With r²SCAN, we obtain for Ca2IrNi3P4 in P-4m2 (P = 4 GPa) a cell length a of 3.927 Å, a lattice constant c of 9.273 Å, a calculated density of 6.646 g/cm³, a mean NN distance of 2.409 Å, a smallest first-neighbour distance of phosphorus of 2.239 Å and a longest P–neighbour distance in the first coordination sphere of 2.358 Å. Calculations on a two-dimensional (2D) nanosheet of SeSn with GGA-PBEsol yield a cell length a of 4.238 Å, a length of lattice vector b of 4.239 Å, a mean NN distance of 2.688 Å and a thickness between the outermost atoms of 2.709 Å. With r²SCAN, we obtain for Y2ScFe9 in R-3m a cell length a of 5.122 Å, a lattice constant c of 24.26 Å, a calculated density of 6.555 g/cm³ and a mean NN distance of 2.572 Å. Calculations on Ag2CdGa2S8Zn3 in P1 (P = 2 GPa) with HSE yield a cell length a of 6.386 Å, a length of lattice vector b of 6.649 Å, a lattice constant c of 7.881 Å, a calculated density of 4.566 g/cm³, a mean NN distance of 2.324 Å and a smallest first-neighbour distance of silver of 2.503 Å. Calculations on Al5FeV2 in Cmmm (P = 10 GPa) with GGA-PBEsol yield a cell length a of 5.197 Å, a length of lattice vector b of 7.825 Å, a lattice constant c of 5.200 Å, a calculated density of 4.595 g/cm³, a mean NN distance of 2.572 Å and a smallest first-neighbour distance of aluminum of 2.545 Å. With r²SCAN, we obtain for C7Si2Ti2W3 in R3m (+2% strain applied along the [0001] axis) a cell length a of 3.178 Å, a lattice constant c of 59.16 Å, a calculated density of 7.580 g/cm³, a mean NN distance of 1.974 Å, a smallest first-neighbour distance of titanium of 1.985 Å and a longest Ti–neighbour distance in the first coordination sphere of 2.185 Å. In experiments on AuCu (P4/mmm), a = 2.8, c = 3.67 Å (diffraction). In experiments on AuCu (tetra-auricupride, P4/mmm), the density is 15.03 g/cm³. With r²SCAN, we obtain for L10 AuCu in P4/mmm a cell length a of 2.837 Å, a lattice constant c of 3.608 Å, a calculated density of 14.90 g/cm³, a mean NN distance of 2.698 Å, a smallest first-neighbour distance of copper of 2.698 Å and a longest Cu–neighbour distance in the first coordination sphere of 2.837 Å. Calculations on S6SnZr2 in P-3m1 ((0001) biaxial strain, ε = -1.2%) with HSE06+D3 yield a cell length a of 3.613 Å, a lattice constant c of 18.19 Å, a calculated density of 3.986 g/cm³, a mean NN distance of 2.546 Å, a smallest first-neighbour distance of sulfur of 2.546 Å and a longest S–neighbour distance in the first coordination sphere of 2.547 Å. In the lab, AgGaO2 (Pna21) shows a = 5.562, b = 7.147, c = 5.469 Å (synchrotron powder XRD, on the paper's own axes). Calculations on AgGaO2 in Pna21 ((100) biaxial strain, ε = -0.5%) with r²SCAN yield a cell length a of 5.578 Å, a length of lattice vector b of 7.141 Å, a lattice constant c of 5.499 Å, a calculated density of 6.356 g/cm³, a mean NN distance of 1.962 Å and a smallest first-neighbour distance of gallium of 1.841 Å. With HSE, we obtain for CdMg2S2Te in Cmc21 ((001) biaxial strain, ε = +3%) a cell length a of 13.17 Å, a length of lattice vector b of 7.504 Å, a lattice constant c of 6.656 Å, a calculated density of 3.563 g/cm³, a mean NN distance of 2.555 Å and a smallest first-neighbour distance of tellurium of 2.832 Å. Calculations on Sr2RuSnO6 in P4/mmm with GGA-PBEsol yield a cell length a of 3.950 Å, a lattice constant c of 8.121 Å, a calculated density of 6.435 g/cm³ and a mean NN distance of 2.143 Å. Calculations on BeCd7S6Se2 in P3m1 ((11-20) biaxial strain, ε = -1%) with HSE yield a cell length a of 4.101 Å, a lattice constant c of 26.86 Å, a calculated density of 4.812 g/cm³, a mean NN distance of 2.474 Å, a smallest first-neighbour distance of cadmium of 2.527 Å and a longest Cd–neighbour distance in the first coordination sphere of 2.636 Å. When Ni3Se4 (C2/m) is measured, a = 12.15 Å (powder, diffraction, on the paper's own axes) and the density is 6.96 g/cm³ (wilkmanite, X-ray density). Calculations on monoclinic Ni3Se4 with r²SCAN yield a cell length a of 12.05 Å, a length of lattice vector b of 3.625 Å, a lattice constant c of 6.145 Å, a calculated density of 7.033 g/cm³, a mean NN distance of 2.411 Å and a conventional unit cell angle β of 120.1 deg. Calculations on RbLi2BrCl2 in Immm with HSE yield a cell length a of 4.236 Å, a length of lattice vector b of 5.404 Å, a lattice constant c of 13.02 Å, a calculated density of 2.787 g/cm³, a mean NN distance of 2.613 Å and a smallest first-neighbour distance of rubidium of 3.433 Å. In the lab, BaCu3O4 (Cmmm) shows a = 5.54, b = 10.97, c = 3.94 Å (diffraction, on the paper's own axes). Calculations on BaCu3O4 in Cmmm (+1.5% strain applied along the [001] axis) with r²SCAN yield a cell length a of 5.511 Å, a length of lattice vector b of 10.98 Å, a lattice constant c of 4.003 Å, a calculated density of 5.374 g/cm³, a mean NN distance of 2.035 Å and a smallest first-neighbour distance of barium of 2.824 Å. With r²SCAN, we obtain for Ag2GeS2Se2Sr in P1 ((010) biaxial strain, ε = -2%) a cell length a of 6.798 Å, a length of lattice vector b of 7.348 Å, a lattice constant c of 7.690 Å, a calculated density of 5.171 g/cm³, a mean NN distance of 2.430 Å and a smallest first-neighbour distance of sulfur of 2.217 Å. With r²SCAN, we obtain for Ge2IrY in Cmcm (P = 6 GPa) a cell length a of 4.066 Å, a length of lattice vector b of 16.80 Å, a lattice constant c of 4.333 Å, a calculated density of 9.569 g/cm³, a mean NN distance of 2.559 Å and a smallest first-neighbour distance of yttrium of 3.088 Å. With HSE, we obtain for Cd3MgS2Se2 in Fmm2 a cell length a of 8.423 Å, a length of lattice vector b of 8.440 Å, a lattice constant c of 11.92 Å, a calculated density of 4.575 g/cm³ and a mean NN distance of 2.527 Å. Experimentally, unstrained Mo2B (I4/mcm) has a = 5.543, c = 4.735 Å (experimental value quoted from Kiessling). Experimentally, unstrained Mo2B (I4/mcm) has a density of 9.31 g/cm³ (X-ray density). With r²SCAN, we obtain for tetragonal Mo2B in I4/mcm (+1% biaxial strain in the (001) plane) a cell length a of 5.602 Å, a lattice constant c of 4.713 Å, a calculated density of 9.105 g/cm³, a mean NN distance of 2.379 Å, a smallest first-neighbour distance of molybdenum of 2.391 Å and a longest Mo–neighbour distance in the first coordination sphere of 3.027 Å. Calculations on AuRuTi4 in P4/mmm with r²SCAN yield a cell length a of 3.043 Å, a lattice constant c of 10.44 Å, a calculated density of 8.408 g/cm³, a mean NN distance of 2.735 Å, a smallest first-neighbour distance of ruthenium of 2.644 Å and a longest Ru–neighbour distance in the first coordination sphere of 2.644 Å. With GGA-PBEsol, we obtain for Al4Co5Ti in P4/mmm (+3% strain applied along the [110] axis) a cell length a of 2.916 Å, a lattice constant c of 13.93 Å, a calculated density of 6.317 g/cm³, a mean NN distance of 2.452 Å, a smallest first-neighbour distance of aluminum of 2.442 Å and a longest Al–neighbour distance in the first coordination sphere of 2.916 Å. With GGA-PBEsol, we obtain for OSnTi3 in Pm-3m a cell length a of 4.157 Å, a calculated density of 6.435 g/cm³ and a mean NN distance of 2.251 Å. With HSE06+D3, we obtain for BrGa2I in C2/m ((001) biaxial strain, ε = -1.6%) a cell length a of 8.782 Å, a length of lattice vector b of 4.548 Å, a lattice constant c of 14.64 Å, a calculated density of 4.053 g/cm³, a mean NN distance of 2.543 Å and a smallest first-neighbour distance of bromine of 2.554 Å. Calculations on Ag12SnZn3 in P4/mmm with GGA-PBEsol yield a cell length a of 4.147 Å, a lattice constant c of 15.28 Å, a calculated density of 10.17 g/cm³ and a mean NN distance of 2.800 Å. Calculations on InN8ScY6 in C2/m ((001) biaxial strain, ε = -1%) with r²SCAN yield a cell length a of 22.02 Å, a length of lattice vector b of 3.382 Å, a lattice constant c of 5.960 Å, a calculated density of 6.052 g/cm³, a mean NN distance of 2.375 Å and a smallest first-neighbour distance of scandium of 2.314 Å. Calculations on Ag2Au6CaSr3 in F222 (P = 1 GPa) with r²SCAN yield a cell length a of 7.565 Å, a length of lattice vector b of 9.494 Å, a lattice constant c of 16.34 Å, a calculated density of 9.624 g/cm³, a mean NN distance of 2.893 Å and a smallest first-neighbour distance of calcium of 3.244 Å. Calculations on C20H16Br2 in P-1 ((001) biaxial strain, ε = +0.8%) with HSE06+D3 yield a cell length a of 4.494 Å, a length of lattice vector b of 7.538 Å, a lattice constant c of 12.43 Å, a calculated density of 1.685 g/cm³, a mean NN distance of 1.180 Å and a smallest first-neighbour distance of hydrogen of 1.082 Å. Calculations on NbO5V in P4/nmm with r²SCAN yield a cell length a of 6.773 Å, a lattice constant c of 4.087 Å, a calculated density of 3.965 g/cm³ and a mean NN distance of 1.727 Å. Calculations on Au2CdGeS4 in Pmn21 with r²SCAN yield a cell length a of 7.873 Å, a length of lattice vector b of 7.204 Å, a lattice constant c of 6.587 Å, a calculated density of 6.287 g/cm³ and a mean NN distance of 2.297 Å. Experimentally, O7Si2Y2 (P-1) has a = 6.587, b = 6.639, c = 12.032 Å (X-ray powder diffraction, on the paper's own axes). Experimentally, unstrained O7Si2Y2 (α, P-1) has a density of 4.18 g/cm³ (theoretical (X-ray) density). Calculations on α-O7Si2Y2 in P-1 (+1% strain applied along the [001] axis) with r²SCAN yield a cell length a of 6.581 Å, a length of lattice vector b of 6.629 Å, a lattice constant c of 12.15 Å, a calculated density of 4.351 g/cm³, a mean NN distance of 1.733 Å and a smallest first-neighbour distance of yttrium of 2.192 Å. With r2SCAN+D3(BJ), we obtain for AsPPo3 in P2/c a cell length a of 10.16 Å, a length of lattice vector b of 8.205 Å, a lattice constant c of 7.076 Å, a calculated density of 8.254 g/cm³, a mean NN distance of 2.788 Å and a conventional unit cell angle β of 91.63 deg. With r²SCAN, we obtain for Sc3CuO in Cmcm (at 6 GPa) a cell length a of 3.248 Å, a length of lattice vector b of 11.09 Å, a lattice constant c of 8.531 Å, a calculated density of 4.636 g/cm³, a mean NN distance of 2.314 Å and a smallest first-neighbour distance of copper of 2.654 Å.